When GaBNSb [P3m1] is calculated with MACE-MPA-0 (machine-learned potential), the volume is 15.9 Å³/atom.

We ran rev-vdW-DF2 on WOSe [P6̄m2] and found that its lattice constant a is 3.031 Å, its lattice constant c is 11.85 Å, its density is 9.822 g/cm³, its mean distance to the nearest neighbour is 2.314 Å, its shortest distance from W to its first shell of neighbours is 2.118 Å and its longest distance from W to its first shell of neighbours is 2.510 Å.

We ran PBE+D3(BJ) on MoVSSe₃ [P3m1] (+1% biaxial strain in the (0001) plane) and found that its volume is 19.1 Å³/atom.

We ran DFT-PBEsol on CrFeB₈ [P2/m] (+2.4% biaxial strain in the (001) plane) and found that its energy relative to the unstrained cell is 14.76 meV/atom and its mean in-plane stress, positive in tension is 13.63 GPa.

When Mg4Sb2O [I4/mmm] is calculated with HSE06@PBE, the theoretical smallest direct gap is 1.389 eV.

We ran DFT-PBE on In₃GaAl₂As₆ [P3m1] (remark: doubtful: it includes the strain energy of another functional's geometry) and found that its energy of formation is -0.31 eV/atom.

We ran DFT-PBEsol on TiTaSiGe [Pmmm] (+2.25% biaxial strain in the (001) plane) and found that its longest distance from Ta to its first shell of neighbours is 2.974 Å and its strain normal to the (001) plane is -2.115 %.

When NbWS₂Te₂ [P6̄m2] (-2.4% biaxial strain in the (0001) plane) is calculated with rev-vdW-DF2, the strain normal to the (0001) plane is 0.959 %.

When HfZr3O8 [I-42m] (-3.6% biaxial strain in the (001) plane) is calculated with DFT-PBE, the volume is 10.9 Å³/atom.

We ran DFT-r2SCAN on tetrairon nitride (Fe₄N) [Pm3̄m] and found that its density of states within about 0.2 eV of the Fermi level is 0.564 states/eV per atom, its spin polarisation near the Fermi level is -69.25 % and its largest spin moment on one atom is 3.056 μB. Experiment gives it an ordered moment of 2 μB (perovskite type, for Fe, Fe(f) site).

We ran rSCAN on LiLaAg₂ [P4/mmm] (+1.6% uniaxial strain along [110], other dimensions held) and found that its theoretical band gap is 0.00 eV.

When VSSe [P6̄m2] (-2% biaxial strain in the (0001) plane) is calculated with r²SCAN+rVV10, the theoretical band gap is 0.00 eV.

We ran DFT-PBE on cubic potassium hexachlororhenate(IV) (remark: not the ground state) and found that its volume is 28.3 Å³/atom. Experimentally, it has a volume of 26.64 Å³/atom (diffraction).

We ran DFT-PBEsol on Pb₂SnTiO₆ [Fm3̄m] and found that its lattice constant a is 7.992 Å, its density is 8.810 g/cm³, its mean distance to the nearest neighbour is 2.134 Å, its shortest distance from Sn to its first shell of neighbours is 2.047 Å and its longest distance from Sn to its first shell of neighbours is 2.047 Å.

We ran PBE+D3(BJ) on NbW₂MoS₈ [Pmm2] and found that its energy of formation is -1.01 eV/atom.

We ran SevenNet-0 (machine-learned potential) on Cu₂ZnSnO₄ [P3̄m1] (-1.5% biaxial strain in the (0001) plane, other dimensions held) and found that its energy relative to the unstrained cell is 3.984 meV/atom and its mean in-plane stress, positive in tension is -3.217 GPa.